First-principles data

At the r2SCAN meta-GGA level, KPt2Be2 in I4/mmm shows a V/N of 18.2 Å³/atom.

According to r2SCAN meta-GGA, americium trichloride (AmCl3) in P63/m, no. 176 has a V/N of 25.3 Å³/atom. In experiments on it, the volume is 24.86 Å³/atom (diffraction).

At the r2SCAN meta-GGA level, CsCl-type LuZn shows a V/N of 20.7 Å³/atom. Measurements on it find a volume of 21.27 Å³/atom (diffraction).

At the r2SCAN meta-GGA level, AgAlMg in Pnma, no. 62 shows a V/N of 18.3 Å³/atom.

According to r2SCAN meta-GGA, CaOsSi3 in I4mm, no. 107 has a V/N of 17.4 Å³/atom.

According to r2SCAN meta-GGA, O3TeTh2 in P4/nmm, no. 129 has a V/N of 19.6 Å³/atom.

According to r2SCAN meta-GGA, Lu4N3 in Pm-3m, no. 221 has a V/N of 15.2 Å³/atom.

At the r2SCAN meta-GGA level, IrZn2 in P4/mmm shows a V/N of 16.7 Å³/atom.

At the r2SCAN meta-GGA level, MnRuAs in Pnma shows a V/N of 15.0 Å³/atom. As measured, MnRuAs (P-62m) has a volume of 14.76 Å³/atom (diffraction).

According to r2SCAN meta-GGA, lithium orthomolybdate (Li2MoO4) in P-42m, no. 111 has a V/N of 13.0 Å³/atom. When Li2MoO4 (R-3) is measured, the volume is 13.49 Å³/atom (150 K, diffraction).

According to HSE06 hybrid DFT, As2LiO7Sc in C2, no. 5 has a V/N of 12.5 Å³/atom.

According to r2SCAN meta-GGA, NaPb2SbS4 in Cm has a V/N of 25.8 Å³/atom.